First-principles data

NaEu2SbO6 (R3, No. 146)
functional: the Hubbard-I limit (on PBEsol, with multiplets scaled to measurement)
mean lanthanide oxidation state in the Hubbard-I limit: 3
energy to transfer an electron from the filled bands into the 4f shell: 3.1 eV